Calculated properties

compound & symmetry & system & theory & remark & result & measured \\
\hline
PbCsBrCl$_{2}$ & Pmn2$_{1}$ & - & MS2 & - & reciprocal of the direction-averaged inverse hole effective mass 1.686 m₀ & - \\
Li3LaCSe & P3m1 & (11-20) surface, 10.1 Å film & PBEsol & - & conduction band minimum below the vacuum level 1.97 eV & - \\
H2NiO2 & P-3m1 & - & HSE06 & - & calculated maximum gap around the Fermi energy 4.774 eV; calculated ε(lowest unoccupied) − ε(highest occupied) 4.774 eV; largest local magnetic moment (spin contribution) 1.729 μB & band gap = 3.5 eV (powder, UV-Vis diffuse reflectance edge), ordered moment = 2 μB (beta, brucite type, powder, for Ni, neutron diffraction) \\
Lu2Sc3N5 & Immm & (010) surface, 9.2 Å film & PBE & - & avg. NN distance r$_{NN}$ 2.222 Å; slab thickness d between the centres of the outermost atoms 6.915 Å; shortest interatomic distance 2.184 Å & - \\
L11 PtCo & R$\bar{3}$m & (11$\bar{2}$0) surface, 5.4 Å film & PBE & - & γ$_{surf}$ 1.96 J m-2 & - \\
Al$_{2}$GaScN$_{4}$ & P4mm & (110) surface, 6.4 Å film & PBE & - & IP 4.15 eV & - \\
Al5P2As3 & R3m & neutral Al-on-P antisite (site 2 of 2), 70-atom cell & PBE0 & doubtful & calculated maximum gap around the Fermi energy 1.269 eV & - \\
ZnGeN2 & P3m1 & (11-20) surface, 4.8 Å film & PBEsol & - & avg. NN distance r$_{NN}$ 1.832 Å; slab thickness d between the centres of the outermost atoms 3.419 Å; shortest interatomic distance 1.742 Å & - \\
ZrHfGe$_{2}$O$_{8}$ & C2 & neutral oxygen vacancy (site 2 of 2), 24-atom cell, from the pure elements & PBE & doubtful: it relaxed to a cell whose proportions differ from the given one's by over 8% & formation enthalpy 3.80 eV & - \\
AlGaInP$_{3}$ & P3m1 & - & PBE & - & mean atomic volume 22.6 Å³/atom & - \\
InSc$_{2}$N$_{3}$ & Immm & oxygen on the nitrogen site (site 1 of 2), 1 in 15 & PBEsol & - & substitution energy E$_{sub}$ -2.39 eV & - \\
NaBiS2 & R-3m & (11-20) surface, 6.1 Å film & r²SCAN & - & calculated minimum direct band gap 0.647 eV & NaBiS2 (alloy, Fm-3m): band gap = 1.4 eV (nanostructure, optical absorption) \\
ordered CdTe$_{0.25}$Se$_{0.75}$ & P$\bar{4}$3m & - & PET-MAD-S 1.6 (machine-learned potential) & - & transverse sound velocity v$_{t}$ of the polycrystalline aggregate 1.605 km s⁻¹; elastic Debye temperature θ$_{D}$ 172.2 K & - \\
GeSiN$_{2}$O & P2$_{1}$ & (100) surface, 9.7 Å film & revPBE & doubtful: it includes the strain energy of another functional's geometry & γ$_{surf}$ 1.56 J m-2 & - \\
Sn$_{2}$TiSe$_{6}$ & P$\bar{3}$m1 & neutral antisite tin on the titanium sublattice, 36-atom cell, from the pure elements & vdW-DF-cx & doubtful: it includes the strain energy of another functional's geometry & formation enthalpy 2.48 eV & - \\
wurtzite aluminum nitride & P6$_{3}$mc & (10$\bar{1}$0) surface, 16.2 Å film & HSE06@PBE & - & conduction band minimum below the vacuum level 2.49 eV & AlN (wurtzite, P63mc): electron affinity = 1.9 eV (298 K) \\